First-principles data

HSE06 gives YHfNi2Al4 (space group Amm2) a density of states within about 0.2 eV of the Fermi level of 0.209 states/eV per atom. HSEsol predicts that the monoclinic Sr₂CdTeO₆ (010) surface (space group C2/m) (film 11.5 angstroms in thickness) has a calculated band gap of 2.87 eV. In the lab, bulk Sr2CdTeO6 (P21/c) shows a band gap of 3.8 eV (powder, diffuse reflectance). PBEsol predicts that the tetragonal SrPtAl₂Si (100) surface (space group I4mm) (film 12.6 angstroms in thickness) has a surface energy of 1.22 J/m2. SG4 predicts that the orthorhombic SrBiAs (001) surface (space group Cmcm) (film 6.5 angstroms in thickness) (remark: doubtful: it includes the strain energy of another functional's geometry) has a surface energy of 0.64 J/m2. PBEsol predicts that monoclinic CdHgZn₂Te₄ (space group Cm) has a transverse speed of sound in a polycrystal of 1.659 km/s and an elastic Debye temperature of 176.2 K. PBEsol predicts that the orthorhombic Hf₃CoGe₂ (100) surface (space group Pnma) (film 15.8 angstroms in thickness) has a surface energy of 1.89 J/m2. BEEF-vdW gives a neutral In vacancy (V_In) in cubic GdCu₄In (space group F4̄3m) (relative to the pure elements, supercell of 24 atoms) a defect formation energy of 1.86 eV. MACE-MPA-0 (machine-learned potential) predicts that tetragonal VGeO₄ (space group I4₁md) has an elastic constant C44 of 101.1 GPa, a highest zone-centre vibration of the computed cell of 745.4 cm⁻¹, a Poisson's ratio (Hill average) of 0.286, a longitudinal speed of sound in a polycrystal of 8.050 km/s, a transverse speed of sound in a polycrystal of 4.407 km/s and an elastic Debye temperature of 676.7 K. r2SCAN+rVV10 gives alpha-TeVO₄ (space group P2₁/c) a net moment of 0.17 μB/atom. SevenNet-l3i5 (machine-learned potential) gives TaNb3Ni4Pt4 (space group Pmm2) an energy of formation of -0.52 eV/atom. r2SCAN+D3(BJ) predicts that Mo5Se8Te2 (space group Cm) has a mean spacing of the layers of 6.671 Å. HSE06 predicts that the (11-20) surface of KBaSb (space group P63/mmc) (11.9 Å film) has an electron affinity of 2.18 eV. HSE06+D3 gives MoW3S4Se4 (space group Pm) a median energy of the optical transitions of 5.323 eV and an energy of mixing from WSSe and MoSSe in the Pnnm structure of -1.494 meV/atom. r2SCAN predicts that Ba2SiSe4 (space group P21/m) has an energy of formation of -1.71 eV/atom. r2SCAN gives monoclinic SnPt₁₁Al₄ (space group Pm) (short dopant–dopant distance) a density of states within about 0.4 eV of the Fermi level of 0.242 states/eV per atom. PBEsol gives a film with its surfaces parallel to the (010) planes of Nb₃Mo₂Ru (parent-cubic {110} orientation, with a thickness of about 14 Å) (remark: doubtful) a density of states within about 0.2 eV of the Fermi level of 0.722 states/eV per atom. r2SCAN+SOC predicts that TiW2 (space group I4/mmm) has an energy of formation of -0.02 eV/atom. PET-MAD-S 1.6 (machine-learned potential) gives Ti6Si2CN2 (space group C2) (remark: doubtful: the cell and its end members may not have kept one structure) an energy of mixing from Ti6C3N2 and Ti6Si3N2 in the C2/m structure of 215.2 meV/atom. LDA predicts that hexagonal TiAuAl (space group P6̄m2) (remark: doubtful: it includes the strain energy of another functional's geometry) has an energy of formation of -0.50 eV/atom. rVV10 gives Ca substituting for Tl (4-fold site) in Tl4ZrS4 (space group C2/m) (1 in 12) (remark: doubtful) a net spin moment of the cell of 0.248 μB and a largest spin moment on one atom of 0.049 μB. r2SCAN gives tetragonal Ca₃Zn₂Ga (space group P4/mmm) a volume of 24.4 Å³/atom. r2SCAN predicts that a neutral Mg-on-Rh antisite (site 2 of 4) in Mg3LaRh8 (space group Cm) (36-atom cell) has a largest shift of a host atom of 0.096 Å. PBEsol predicts that Zn substituting for Co in MgIrCoAl (space group F-43m) (1 in 8) has a density of states within about 0.4 eV of the Fermi level of 0.588 states/eV per atom, a spin polarisation near the Fermi level of -6.30 %, a net spin moment of the cell of 0.450 μB and a largest spin moment on one atom of 0.466 μB. r2SCAN predicts that tetragonal Fe₄Pt₃Ni (space group P4/mmm) has an elastic constant C13 of 163.7 GPa, an elastic constant C33 of 302.2 GPa, an elastic constant C44 of 100.9 GPa, a largest spin moment on one atom of 3.258 μB, a Poisson's ratio (Hill average) of 0.323 and a longitudinal speed of sound in a polycrystal of 4.859 km/s.